Calculated properties

LAK predicts that black orthorhombic CsPbI<sub>3</sub> (structure relaxed with r2SCAN+rVV10) has a theoretical band gap E<sub>g</sub> of 2.2 eV.

Measurements on NaSbS2 (C2/c) find an optical gap of 1.73 eV (at room temperature, by diffuse reflectance, on a powder). HISS predicts that monoclinic NaSbS2 (C2/c) (on the r2SCAN structure) has a theoretical band gap E<sub>g</sub> of 1.8 eV.